Simulation summary

According to PBEsol, Mg₂O₈V₃ in C2/m has a heat of formation of -2.6 eV/atom. At the r²SCAN+SOC level, OV₆ in P-31m shows a density of electronic states g(E) within roughly 0.2 eV on either side of the Fermi level of 1.347 states/eV per atom. According to rVV10, C6H2B2Cl2O4 in P-1 (at 1 GPa) (remark: doubtful) has a mh* (harmonic average over directions) of 1.605 mₑ. At the SevenNet-l3i5 (machine-learned potential) level, S₂VZr in Pmma shows a Voigt–Reuss–Hill shear modulus of 53.06 GPa, a polycrystalline Young's modulus (Hill) of 142.5 GPa, a Poisson's ratio (Voigt–Reuss–Hill average) of 0.343, an aggregate compressional wave velocity VP of 6.400 km/s, a transverse acoustic velocity vT in polycrystalline form of 3.129 km/s and an elastic Debye temperature θD of 417.0 K. According to PBEsol, fergusonite LuO₄Ta in C2/c (+0.5% isotropic strain within the (001) plane) has an atomic volume of 12 Å³/atom. Experiment gives unstrained LuO4Ta (P2/c) a volume of 11.92 Å³/atom (diffraction). According to SevenNet-0 (machine-learned potential), Cl₄CuSr in I4/mcm has a lowest q = 0 optical phonon frequency ν_opt (minus sign if imaginary) of 57.04 cm^-1. According to PBEsol+D3, CF₃I in Cmc2₁ (+0.75% isotropic strain within the (010) plane) has a theoretical E_gap of 3.1 eV. According to TASK, CuF₆La in R-3m has a maximum spin magnetic moment on a single atom of 1.172 μ_B. According to RPA@PBEsol, NiV in I4₁/amd (remark: doubtful: it includes the strain energy of another functional's geometry) has an E − E(CsCl-type) of -44.17 meV atom⁻¹. At the AM05 level, AlIrRhZn in P-43m (remark: doubtful: it includes the strain energy of another functional's geometry) shows a heat of formation of -0.7 eV/atom. According to PET-OMat-S+D3(BJ) (machine-learned potential), BiBrCa₄Te₂ in I4/mmm has an atomic volume of 31 Å³/atom. At the MS-PBEl level, LaAg3Al2 in P6/mmm shows an atomic volume of 20 Å³/atom. Experimentally, it has a volume of 20.21 Å³/atom (diffraction). According to SevenNet-0 (machine-learned potential), LiNbO3-type MgO₃Ti in R3c (under uniaxial strain of +2.25% in the [1-100] direction, other dimensions fixed) has a strain energy Es of 4.372 meV atom⁻¹ and a uniaxial stress (tension positive) of 5.802 GPa. At the PET-OMat-S (machine-learned potential) level, Al₃Pt₂ in P-3m1 (uniaxially strained by +1.2% along [0001]) shows an atomic volume of 16 Å³/atom. According to optB86b-vdW, alpha-CF4 in C2/c (at 0.5 GPa) has a theoretical E_gap of 9.5 eV. According to r²SCAN, Al₃Ir₂Mn in P4/mmm (-2.4% isotropic strain within the (110) plane) has a magnetic moment of 0.4 μB per atom. At the B3LYP level, MgAu2F12 in P-4m2 (at 1 GPa) shows a theoretical E_gap of 3.5 eV. At the r²SCAN level, CuIn₂LiS₂Se₂ in C2 shows a mh* (harmonic average over directions) of 0.458 mₑ. At the WC level, Bi₂HfO₆Pb in R3 (remark: doubtful: it includes the strain energy of another functional's geometry) shows a heat of formation of -1.9 eV/atom. According to PBEsol, Ba2ZnBi2 in Ibam (-2.4% uniaxial strain along [010]) has an atomic volume of 36 Å³/atom. Experimentally, unstrained Ba2ZnBi2 (Ibam) has a volume of 36.96 Å³/atom (200 K, diffraction). At the r²SCAN+D3(BJ) level, BeHgSnSe4 in I-4 (remark: doubtful: it includes the strain energy of another functional's geometry) shows a heat of formation of -0.5 eV/atom. At the r²SCAN level, BeSiTe₄Tl₂ in Fmm2 shows an electron effective mass m* of 0.43 mₑ. At the PBEsol level, As₂Ba₂CuNi in P-6m2 (keeping the Sr₂NiCuAs₂ lattice) shows a density of electronic states g(E) within roughly 0.2 eV on either side of the Fermi level of 0.594 states/eV per atom. According to BEEF-vdW, Fe₂MnPd₅Pt₂ in P4/mmm (remark: doubtful: it includes the strain energy of another functional's geometry) has a heat of formation of -0.1 eV/atom. At the DD-RSH-CAM level, α-CO (uniaxially strained by -1.2% along [001]) shows a photon energy at which the absorption coefficient reaches 10 μm⁻¹ of 13.16 eV, a R at 589 nm of 1.515 %, an index of refraction n for 589 nm light of 1.281, an absorption index k at 589 nm of 0.000, an index of refraction n for 193 nm light of 1.311 and an absorption index k at 193 nm of 0.000. In experiments on CO (P213), the refractive index is 1.3 (film, at 632.8 nm, 20 K, laser interferometry). At the PBEsol level, Al₂As₃In in Imm2 shows a first-shell As bond distance (max.) of 2.636 angstrom. According to r²SCAN, Hf₄N in Cmce has a first-shell N bond distance (max.) of 2.226 angstrom. At the HSE06 level, Ag₃FO₄S in P-43m shows a theoretical smallest direct gap of 3.755 eV. According to LDA, Pb2ZrTiO6 in Pmm2 (+1.5% biaxial strain in the (001) plane, other dimensions held) has a theoretical E_gap of 2.2 eV. At the SevenNet-0 (machine-learned potential) level, Ni₃Pb₄Pt₂ in P3m1 (-2.25% isotropic strain within the (0001) plane) shows an atomic volume of 19 Å³/atom. According to PBEsol, Co₆NiPd₅ in Immm (remark: doubtful: it relaxed to a cell whose proportions differ from the given one's by over 8%) has an atomic volume of 12 Å³/atom. According to MACE-MPA-0 (machine-learned potential), Ba₂NiPdSb₂ in P-6m2 has a heat of formation of -0.8 eV/atom.